Computed values

IrGe (space group Pnma), (011) surface | r2SCAN | work function 4.74 eV
Ne63Tl (space group Fm-3m) | r2SCAN | atomic volume 19.7 Å³ per atom
LuOI(100) slab (space group P4/nmm) | r²SCAN+rVV10 | semilocal ionization energy 5.64 eV | electron affinity at the semilocal level 2.00 eV
GaAlSb2 (space group R3m) | HSE06+D3 | calculated bandgap energy 1.21 eV
W5N6(11-20) slab (space group P6_3/mcm) | r2SCAN | surface energy σ 2.80 J/m2
NbZrTe4 (space group C2/m) | r²SCAN+rVV10 | exfoliation energy 23.99 meV/Å²
Bi5Se8(100) slab (space group F-43m) | r²SCAN+rVV10 | work function 5.41 eV
GaZn2CuTe4 (space group I-4) | a learned potential, on slabs that it relaxed and DFT didn't | Wulff-averaged surface energy from slabs optimized by a machine learning interatomic potential without DFT relaxation 0.50 J/m2 | percentage area of the dominant form in the equilibrium habit, from slabs optimised with a machine-learned interatomic potential and not DFT 78 % | flatness of the equilibrium crystal shape from slabs relaxed with a machine-learning potential rather than DFT 1.16 | elongation of the equilibrium crystal shape from slabs relaxed with a machine-learned potential rather than DFT 1 | Wulff particle sphericity Ψ (surface slabs relaxed by a machine-learning force field, not DFT) 0.91
HfCuGa (space group P63/mmc) | PBEsol | bulk modulus 142 GPa
BeAg2GeSe4 (space group I-42m) | r²SCAN+rVV10 | calculated smallest direct band-gap energy Eg,dir 0.27 eV
Mn2CoB2 (space group Cmmm) | r2SCAN | shear modulus 163 GPa | Young's modulus E 391 GPa
Co8Ni23Ag (space group P4/mmm) | r2SCAN | net magnetization 1.02 Bohr magnetons per atom
Ba2NiOsO6 (space group P-3m1) | r2SCAN (remark: the magnetic order is undecided) | largest local moment 1.73 Bohr magnetons | magnetisation μ0M 0.23 T | abs(P(EF)) 100 % | energy by which FM order is favored over the best competing order -5 meV per magnetic atom; vs experimental value: ordered moment = 1.47 μB (for Ni, 5 K, neutron powder diffraction), saturation moment per atom = 0.071 μB (powder, 5 K, SQUID isothermal magnetization)
Al2Ga2Mn3 (space group P4/mmm) | r2SCAN | D_calc 5.83 g/cm³ | formation energy ΔEcp relative to the most competing phases 13 meV per atom | atomization energy per atom 3.47 eV/atom | density of states at the Fermi level 0.40 per eV per atom
GaCo3 (space group P6_3/mmc) | r2SCAN | atomic volume 11.4 Å³ per atom
CuGa7Si8O28 (space group P1) | r2SCAN | heat of formation -2.46 eV/atom